Simulation summary

PBEsol+SOC predicts that lithium silver chloride (LiAgCl₂) in P4/mmm has a calculated band gap of 1.16 eV. PET-OMat-S (machine-learned potential) predicts that lanthanum titanium iron oxide (La₂TiFeO₆) in Fm3̄m has a longitudinal acoustic velocity (polycrystalline average) of 6.167 km s⁻¹, a transverse sound velocity vt of the polycrystalline aggregate of 3.363 km s⁻¹ and a Debye temperature from elastic constants of 487.5 K. SevenNet-l3i5 (machine-learned potential) predicts that ordered Ti₀.₂₅Zr₀.₇₅SeTe in P3m1 (remark: doubtful: it includes the strain energy of another functional's geometry) has an enthalpy of formation of -1.04 eV/atom. rVV10 gives VSnTe4 in P2/m (remark: not the ground state) a V/N of 30.2 Å³/atom. PBEsol predicts that LiCaBi intermetallic in F4̄3m has a K0 of 29 GPa. PBE+U gives CaMgV2O6 in Cmcm an a-axis length of 7.345 Å, a lattice constant b of 7.768 Å and a cell length c of 7.617 Å. r2SCAN+rVV10 gives 1T-TaS₂ a V/N of 19.4 Å³/atom. Measurements on TaS2 (Fmm2) find a volume of 35.06 Å³/atom (diffraction). PBE gives m-HfO₂ a calculated band gap of 4.04 eV. In experiments on it, the band gap is 6.0 eV (monoclinic, approximate). PBEsol gives a free-standing 2D crystal of MoSeTe (-0.75% in-plane uniaxial strain perpendicular to the shortest lattice vector) a me* of 0.63 m_e. LDA predicts that ordered Si₀.₅Ge₀.₅ in P3̄m1 (uniaxial ε_[0001] = -4.5%, ε⊥ = 0) has a total energy per atom referenced to zero strain of 26.83 meV/atom and a uniaxial normal stress (compression negative) of -9.609 GPa. PBEsol predicts that WGeSi in Pm has a calculated band gap of 0.00 eV. optB88-vdW predicts that ordered WSe₁.₅Te₀.₅ in P3m1 has a V/N of 22.8 Å³/atom. revTPSS predicts that lead titanium ruthenium oxide (Pb₂TiRuO₆) in Pmm2 (constrained to the Ba₂TiRuO₆ lattice) (remark: doubtful) has a total magnetic moment per atom of 0.13 Bohr magnetons per atom. SevenNet-0 (machine-learned potential) gives vacancy-ordered double perovskite PtCs₂I₆ (+0.8% isotropic strain within the (111) plane) a total energy per atom referenced to zero strain of 0.193 meV/atom and an average in-plane stress (tensile positive) of 0.088 GPa. r2SCAN predicts that WMn intermetallic in Cmmm has a DOS within ~0.2 eV of EF of 0.750 states/eV per atom, a Fermi-surface average of vF of 4.910 10⁵ m/s, a spin polarization around the Fermi energy of 15.38 % and a maximum site-projected spin moment of 2.104 Bohr magnetons. GFN1-xTB (tight binding) gives cubic InP in F4̄3m a shear modulus (VRH average) of 26.07 GPa, a Young's modulus (Voigt–Reuss–Hill average) of 69.33 GPa and an energy relative to wurtzite of -12.57 meV/atom. Experiment gives it a shear modulus of 34.3 GPa (isotropic average of measured elastic constants) and a Young's modulus of 89 GPa. PBEsol predicts that ordered TiSi₀.₅Ge₀.₅ in Pmmm (+2.25% [001]/[010] shear strain) has a calculated band gap of 0.00 eV. PET-OMat-S (machine-learned potential) gives Ba3Cu2As4 in C2/m an enthalpy of formation of -0.71 eV/atom. MS2 predicts that titanium tungsten silicide (TiWSi₄) in F222 has a calculated band gap of 0.00 eV. r2SCAN predicts that ordered LaNi₄Al₀.₅Ga₀.₅ in P6̄m2 has a DOS within ~0.4 eV of EF of 0.639 states/eV per atom. LDA predicts that Nb3AsP2 in Cm (Cm order with 42% unlike pairs) (remark: doubtful: it includes the strain energy of another functional's geometry) has an E − E(Cm order, 25% unlike pairs) of 3.669 meV/atom. LDA gives Ge₂Ga₂Te₅ in Cm a DOS within ~0.2 eV of EF of 0.321 states/eV per atom. PET-OMat-S (machine-learned potential) predicts that TiO2-II in Pbcn (+2.4% biaxial strain in the (010) plane) has a total energy per atom referenced to zero strain of 13.65 meV/atom and an average in-plane stress (tensile positive) of 8.598 GPa. PBEsol gives CoTe in P63/mmc a DOS within ~0.2 eV of EF of 0.891 states/eV per atom and a Fermi-surface average of vF of 3.449 10⁵ m/s.